First-principles data

1. Sc4InN5 in #87: GW (G₀W₀@PBE) theoretical min. direct gap 2.462 eV
2. Ga3PAs2 in #8, -2.4% uniaxial strain along [001]: PBE longest Ga–X distance (X = first-shell neighbor) 2.488 Å, mean transverse strain ε_trans 0.648 %
3. Co2NiSi6 in Immm: LDA (remark: doubtful: it includes the strain energy of another functional's geometry) formation energy from the elements -0.59 eV per atom
4. YScGaN3 in #8: PET-OMat-S (machine-learned potential) atomic volume 12.3 Å3/atom
5. TaRhIr2 in P4/mmm: r2SCAN electronic density of states near the Fermi level (within about 0.2 eV) 0.351 states/eV per atom, mean Fermi speed 6.462 10⁵ m/s
6. RhTe2 in Pnnm, +1% uniaxial strain along [010]: PBEsol atomic volume 23.5 Å3/atom [observed: unstrained RhTe2 (Pa-3): volume 22.27 Å³/atom (diffraction)]
7. rhombohedral double perovskite Ba2LaIrO6, +2.4% biaxial strain in the (0001) plane: HSE06 max. atomic spin moment ms 1.302 μB
8. HfC in P63mc, -1.5% biaxial strain in the (0001) plane: PBE E_strain 3.320 meV atom⁻¹, half-trace of the in-plane stress tensor (compression negative) -2.345 GPa
9. ZrHfO4 in #115, at 6 GPa: LDA (VWN) theoretical min. direct gap 4.254 eV
10. B2Al3P4As in #160: PBEsol elastic constant C33 246.2 GPa, elastic constant C44 47.88 GPa, VRH Poisson's ratio 0.255, empirical Vickers hardness estimate 8.645 GPa, longitudinal sound velocity vl (polycrystalline) 7.739 km/s, transverse sound velocity vt of the polycrystalline aggregate 4.439 km/s
11. Ca6GaN5 in #193: r²SCAN+D3(BJ) theoretical VBM–CBM gap 1.06 eV
12. rutile-type silicon dioxide: PBEsol (remark: doubtful) ΔE relative to C2221 60.15 meV atom⁻¹
13. CaF2 (calcium fluoride) in #225: WC VRH Poisson's ratio 0.290, longitudinal sound velocity vl (polycrystalline) 6.609 km/s, transverse sound velocity vt of the polycrystalline aggregate 3.596 km/s, elastic-constant Debye temperature TD 504.8 K [observed: Poisson's ratio 0.29 (cubic, polycrystal, 293 K), longitudinal speed of sound 6.655 km/s (fluorite, 298 K, Hill average of single-crystal constants, pulse ultrasonic), transverse speed of sound 3.64 km/s (isotropic average), Debye temperature 474 K (from Debye-type fit to thermal expansion)]
14. defect chalcopyrite zinc indium selenide: r2SCAN atomic volume 27.5 Å3/atom [observed: volume 26.60 Å³/atom (diffraction)]
15. PtNi5Al2 in R-3m: WC (remark: doubtful) electronic density of states near the Fermi level (within about 0.2 eV) 0.780 states/eV per atom
16. Bi2OSI2 in #115: LDA mh* (harmonic average over directions) 0.871 m0
17. MnFe3Ge8 in #21: r2SCAN (remark: doubtful: it includes the strain energy of another functional's geometry) formation energy from the elements 0.13 eV per atom
18. TaNbSe8 in #89: PET-OMat-S (machine-learned potential) atomic volume 22.9 Å3/atom
19. TiTaNb2 in #47: LAK theoretical VBM–CBM gap 0.00 eV
20. rutile stannic oxide, +3% uniaxial strain along [001]: PBEsol (remark: without LO-TO splitting) highest phonon wavenumber at q = 0 (without LO–TO splitting) 727 cm⁻¹ [observed: unstrained SnO2 (rutile (cassiterite), P42/mnm): highest zone-centre phonon 773 cm⁻¹ (Raman)]
21. InGaAlN3 in #156: PET-OMat-S (machine-learned potential) atomic volume 12.7 Å3/atom
22. CoClBr, sheet: PBEsol avg. NN distance rNN 2.437 Å, distance between the outermost atomic planes 2.754 Å, lattice parameter a 3.523 Å, avg. NN distance at the Co site (6 neighbors) 2.458 Å
23. KFeSe2 in #15, +2% biaxial strain in the (001) plane, other dimensions held: r2SCAN magnetization M 0.00 Bohr magnetons per atom
24. Ga2GeSiO7 in #8: revPBE (remark: doubtful) mh* (harmonic average over directions) 2.190 m0